First-principles data

Q: What does HSE03 give for a thin (11-20)-oriented layer of ordered In$_{0.5}$Al$_{0.5}$P (roughly 8 Å in thickness, a {110} face of the cubic parent, outermost phosphorus substituted with nitrogen)?
A: The conduction band minimum below the vacuum level is 4.1 eV.

Task: estimate the PBEsol result for the (100) surface of WMoNi4 [C2/m] (11.4 Å film).
Answer: surface energy σ 2.9 J/m^2

Q: What does PBEsol give for the (110) face of CsCl-type VFe (8.0 Å slab)?
A: The surface energy σ is 2.7 J/m^2.

Task: estimate the r2SCAN result for L12 Cu3Ag [Pm-3m].
Answer: polycrystalline shear wave velocity 2.257 km s⁻¹ and Debye temperature from elastic constants 321.7 K

Task: estimate the r2SCAN result for the (11-20) face of intermetallic CoAgCu$_2$ [P-6m2] (6.5 Å slab).
Answer: electronic DOS in a window of about ±0.2 eV centered on the Fermi energy 0.437 states/eV per atom, spin polarisation of the electronic states near the Fermi level -26.28 % and max. atomic spin moment m$_s$ 2.023 Bohr magnetons

Task: estimate the r2SCAN result for Cr$_6$Cu$_2$CN [Fm-3m] (remark: doubtful: the average over energy may be far from the value at the Fermi level itself, and can even change the other way).
Answer: electronic DOS in a window of about ±0.4 eV centered on the Fermi energy 1.156 states/eV per atom

Task: estimate the MACE-MPA-0 (machine-learned potential) result for the (101) face of ZrGeSb [P4/nmm] (10.4 Å slab).
Answer: surface energy σ 1.1 J/m^2

Q: What does HSE06 give for ordered Zn$_{0.25}$Cd$_{0.75}$Te$_{0.5}$Se$_{0.5}$ [Cmm2]?
A: The computed band-gap energy is 1.6 eV.

Experiment gives unstrained H2NiO2 (beta, brucite type, P-3m1) an ordered moment of 2 μB (powder, for Ni, neutron diffraction).
Q: What does r²SCAN+rVV10 give for β-H$_2$NiO$_2$ (with +0.75% equibiaxial strain applied parallel to (0001))?
A: The max. atomic spin moment m$_s$ is 1.690 Bohr magnetons.

Q: What does r2SCAN give for a neutral niobium vacancy (V$_{\mathrm{Nb}}$) (site 1 of 4) in Nb$_6$AsP$_5$ [C2] (supercell size: 36 atoms, reference: pure elements) (remark: doubtful: it includes the strain energy of another functional's geometry)?
A: The ΔE$_f$ is 4.7 eV.

Q: What does PBE give for ordered In$_{0.5}$Al$_{0.5}$As$_{0.375}$P$_{0.125}$Sb$_{0.5}$ [R3m]?
A: The ΔH$_f$ is -0.2 eV per atom.

Task: estimate the r²SCAN+rVV10 result for MgSn4GeO6 [Pmm2] (remark: doubtful: the cell and its end members may not have kept one structure).
Answer: mixing enthalpy with respect to Pmm2 MgSn$_5$O$_6$ and Pmm2 MgGe$_5$O$_6$ 8.119 meV per atom

Q: What does HSE06@PBE give for a sulfur substitutional on tellurium (S$_{\mathrm{Te}}$) in ordered In$_{0.75}$Ga$_{0.25}$Te$_{0.25}$Se$_{0.75}$ [P3m1] (1 out of 4)?
A: The computed width of the largest electronic gap close to E$_F$ is 0.814 eV and the computed highest occupied to lowest unoccupied eigenvalue gap is 0.814 eV.

Task: estimate the HSE06 result for a (0001) film of Te (about 14 Å thick).
Answer: electron work function 4.9 eV

Q: What does PW91 give for the (001) surface of karrooite (MgTi2O5) [Cmcm] (15.0 Å film)?
A: The VBM depth below vacuum is 6.1 eV.

Experimentally, bulk Si (Si24, Cmcm) has a band gap of 1.35 eV (quasi-direct).
Q: What does HSE06 give for the (001) surface of open-framework Si (Si24) [Cmcm] (6.3 Å film, hydrogen-capped)?
A: The computed band-gap energy is 1.4 eV.

Task: estimate the LDA result for intermetallic LiGa [Fd-3m].
Answer: electronic DOS in a window of about ±0.4 eV centered on the Fermi energy 0.205 states/eV per atom

When bulk SnSe2 (CdI2 type, P-3m1) is measured, the smallest direct gap is 1.97 eV (single crystal, 77 K, allowed direct transitions, optical absorption edge).
Q: What does HSE06@PBE give for a two-dimensional crystal of CdI2-type SnSe$_2$ (1 layer thick)?
A: The computed direct gap E$_g$,dir is 1.756 eV.

Task: estimate the rev-vdW-DF2 result for a neutral sulfur vacancy (V$_{\mathrm{S}}$) (site 3 of 4) in Zr$_3$PtS$_4$Te$_4$ [Pm] (supercell size: 24 atoms, reference: pure elements) (remark: doubtful: it includes the strain energy of another functional's geometry).
Answer: ΔE$_f$ 4.1 eV

Task: estimate the r2SCAN result for the (111) face of intermetallic TaRu$_3$ [Pm-3m] (6.7 Å slab).
Answer: electronic DOS in a window of about ±0.2 eV centered on the Fermi energy 1.100 states/eV per atom

Task: estimate the HSE06@PBE result for the (100) face of InGa$_2$PAs$_2$ [I-4m2] (8.1 Å slab).
Answer: computed direct gap E$_g$,dir 1.718 eV

Q: What does PBE give for the (010) face of magnesium zinc selenide MgZn$_2$Se$_3$ [Imm2] (18.3 Å slab)?
A: The computed direct gap E$_g$,dir is 1.934 eV.

In experiments on Ba0.5Sr0.5TiO3 (alloy, Pm-3m), the optical gap is 3.05 eV (film, spin-coated at 5500 rpm on Si(100), annealed 850 C, reflectance Tauc plot).
Q: What does PBE0 give for ordered Ba$_{0.5}$Sr$_{0.5}$TiO$_3$ [Fm-3m]?
A: The computed band-gap energy is 4.0 eV.

Q: What does PET-MAD-S 1.6+D3(BJ) (machine-learned potential) give for a two-dimensional crystal of bismuth indium selenide BiInSe$_3$ [R3m] (2-layer slab)?
A: The cleavage energy E$_{cl}$ is 0.4 J/m^2.